Crystal & Space group & Case & Theory & Remark & Result & lab value \\
\hline
rutile MgF$_{2}$ & - & - & r2SCAN+D4 & - & mean electronic relative permittivity 1.953; long-wavelength refractive index (mean over directions) 1.397; birefringence (extraordinary less ordinary index) 0.013 & electronic permittivity = 1.91 (rutile), refractive index = 1.38 (at 500 nm), size of the birefringence = 0.012 (single crystal, green light, optically positive) \\
GaAl$_{5}$PAs$_{5}$ & No. 156 & (0001) biaxial strain, ε = +1.2% & DFT-PBEsol & doubtful & mean electronic relative permittivity 9.959; long-wavelength refractive index (mean over directions) 3.156 & - \\
PbMg$_{3}$Zn$_{2}$Se$_{6}$ & No. 8 & - & DFT-PBEsol & - & mean electronic relative permittivity 7.407; long-wavelength refractive index (mean over directions) 2.722 & - \\
NaIrTe$_{2}$ & No. 160 & - & DFT-PBEsol & doubtful & mean electronic relative permittivity 17.06; long-wavelength refractive index (mean over directions) 4.130 & - \\
CsLi$_{2}$Cl$_{2}$I & No. 11 & - & DFT (r2SCAN) & - & mean electronic relative permittivity 2.568; long-wavelength refractive index (mean over directions) 1.603 & - \\
CsK3AuCl3 & Pm-3m & - & DFT-PBEsol & - & mean electronic relative permittivity 2.739; long-wavelength refractive index (mean over directions) 1.655; birefringence (extraordinary less ordinary index) 0.000 & - \\
Ca$_{2}$HgF$_{6}$ & No. 71 & - & DFT (r2SCAN) & - & mean electronic relative permittivity 2.522; long-wavelength refractive index (mean over directions) 1.588 & - \\
InGaGe$_{2}$O$_{7}$ & No. 74 & - & DFT-PBEsol & doubtful & mean electronic relative permittivity 4.935; long-wavelength refractive index (mean over directions) 2.221 & - \\
Sr$_{3}$PbSe$_{4}$ & No. 123 & (001) biaxial strain, ε = +1% & DFT-PBEsol & doubtful & mean electronic relative permittivity 7.956; long-wavelength refractive index (mean over directions) 2.821 & - \\
Sr$_{2}$PBr & No. 141 & - & DFT-PBEsol & doubtful & mean electronic relative permittivity 6.300; long-wavelength refractive index (mean over directions) 2.510 & - \\
SrAg$_{2}$S$_{2}$ & No. 139 & - & DFT-PBEsol & doubtful & mean electronic relative permittivity 9.096; long-wavelength refractive index (mean over directions) 3.016 & - \\
RbMgSbI$_{6}$ & No. 149 & pressure: 2 GPa & DFT (r2SCAN) & - & mean electronic relative permittivity 4.592; long-wavelength refractive index (mean over directions) 2.143; birefringence (extraordinary less ordinary index) -0.177 & - \\
Ba$_{2}$SrO$_{3}$ & No. 63 & - & DFT (LDA) & - & mean electronic relative permittivity 4.456; long-wavelength refractive index (mean over directions) 2.111 & - \\
Ga$_{6}$ScAlO$_{12}$ & No. 148 & - & r2SCAN+D3(BJ)-ATM & - & mean electronic relative permittivity 3.953; long-wavelength refractive index (mean over directions) 1.988; birefringence (extraordinary less ordinary index) -0.053 & - \\
Cs$_{2}$RbRhCl$_{6}$ & No. 225 & sheared by +3% between the [110] and [001] axes & DFT (r2SCAN) & - & mean electronic relative permittivity 2.916; long-wavelength refractive index (mean over directions) 1.708 & - \\
MgSe & No. 36 & - & DFT (r2SCAN) & - & mean electronic relative permittivity 4.235; long-wavelength refractive index (mean over directions) 2.058 & MgSe (rock salt, Fm-3m): refractive index = 2.44 (at 589 nm); MgSe (rock-salt, Fm-3m): electronic permittivity = 5.95 \\
MgMoO$_{4}$ & No. 15 & - & AM05 & - & mean electronic relative permittivity 4.463; long-wavelength refractive index (mean over directions) 2.112 & MgMoO4 (C2/m): refractive index = 1.84 (powder, at 589 nm, greatest principal value, grain immersion in white light) \\
SrBiBS$_{4}$ & No. 12 & - & DFT-PBEsol & - & mean electronic relative permittivity 7.854; long-wavelength refractive index (mean over directions) 2.802 & - \\
CdHgS2 & C2 & +2.4% biaxial strain in the (010) plane & DFT-PBEsol & doubtful & mean electronic relative permittivity 9.315; long-wavelength refractive index (mean over directions) 3.052 & - \\
CsPbBr3 & I4/mcm & - & DFT-PBEsol & - & mean electronic relative permittivity 4.648; long-wavelength refractive index (mean over directions) 2.156 & - \\
BiGaO$_{3}$ & No. 8 & pressure: 3 GPa & DFT (LDA) & - & mean electronic relative permittivity 5.638; long-wavelength refractive index (mean over directions) 2.374 & - \\
KBaBiI6 & P312 & - & DFT (r2SCAN) & - & mean electronic relative permittivity 3.640; long-wavelength refractive index (mean over directions) 1.908; birefringence (extraordinary less ordinary index) -0.074 & - \\
Ti$_{4}$Pt$_{4}$PbSi$_{3}$ & No. 121 & - & DFT-PBEsol & doubtful & mean electronic relative permittivity 19.32; mean lattice thermal conductivity at 300 K 14.54 W/(m K); lattice thermal conductivity across the c axis at 300 K 14.98 W/(m K); lattice thermal conductivity along the c axis at 300 K 13.66 W/(m K); mean lattice thermal conductivity at 300 K with a single isotope of each element 14.76 W/(m K); long-wavelength refractive index (mean over directions) 4.396 & - \\
Sr$_{5}$N$_{2}$S$_{2}$ & No. 12 & - & DFT (r2SCAN) & doubtful & mean electronic relative permittivity 5.137; long-wavelength refractive index (mean over directions) 2.267 & - \\